Simulation summary

| formula | space group | system | theory | remark | result | experimental value |
|---|---|---|---|---|---|---|
| ordered Hf0.5Zr0.5Ge0.5Sn0.5O4 | I-4 | - | SevenNet-0 (machine-learned potential) | without LO-TO splitting | highest optical phonon frequency at Γ 703 cm^-1 | - |
| cubic Ba2BiTaO6 | Fm-3m | +1% uniaxial strain along [111] | r2SCAN | - | calculated lowest direct bandgap 2.989 eV | Ba2BiTaO6 (R-3): band gap = 3.2 eV (film, 40 nm, optical absorption) |
| Sc2PBr2Cl | Pmmm | - | PBE | - | a 5.180 Å; b-axis length 5.364 Å; cell length c 5.376 Å; density ρ 3.514 g/cc; avg. NN distance r_NN 2.621 Å; minimum first-shell coordination distance d_min of Cl 2.590 Å | - |
| In3As2Sb | P1 | +1.5% biaxial strain in the (010) plane | r2SCAN+D4 | - | calculated bandgap 0.00 eV | - |
| TiSSe | - | sheet, constrained to the SnSSe lattice | PBEsol | doubtful | electron affinity χ 5.39 eV | - |
| ordered W0.25Mo0.75S2 | Cm | - | r2SCAN+rVV10 | - | calculated lowest direct bandgap 1.527 eV | - |
| TiSe2 | P4_2/nmc | at a pressure of 8 GPa | PET-MAD-S 1.6 (machine-learned potential) | without LO-TO splitting | highest optical phonon frequency at Γ 283 cm^-1 | - |
| YTiSi | P4/nmm | - | RPBE | - | enthalpy of formation -0.68 eV atom⁻¹ | - |
| Nb2MnCoSb2 | R3m | - | PBE | - | bulk modulus B 160 GPa | - |
| ordered GaAs0.25Sb0.75 | P-43m | - | PBEsol | - | density ρ 5.523 g/cc; avg. NN distance r_NN 2.553 Å; a 6.002 Å; average of the 4 shortest interatomic distances from the As site 2.506 Å | - |
| Pd2MnPt3Ni2 | Cmmm | constrained to the Fe2MnPt3Ni2 lattice | PBEsol | - | calculated bandgap 0.00 eV | - |
| Fe3Se4 | C2/m | spins ferromagnetic | LDA | doubtful: it includes the strain energy of another functional's geometry | enthalpy of formation -0.34 eV atom⁻¹ | Fe3Se4 (C2/m): formation enthalpy = -235 kJ/mol (powder, 298.15 K, assessed thermochemical data) |
| Al4Ge | R-3m | - | HSE06 | - | calculated lowest direct bandgap 1.005 eV | - |
| CaCNAs | R3m | - | vdW-DF-cx | - | harmonic mean of the directional hole effective masses 0.374 m₀ | - |
| ordered HgS0.5Te0.5 | P-4m2 | - | Stillinger-Weber (force field) | - | bulk modulus B 51 GPa | - |
| Ba2SrRu3O9 | P4/mmm | - | PBEsol | - | total magnetic moment per atom 0.27 Bohr magnetons per atom | - |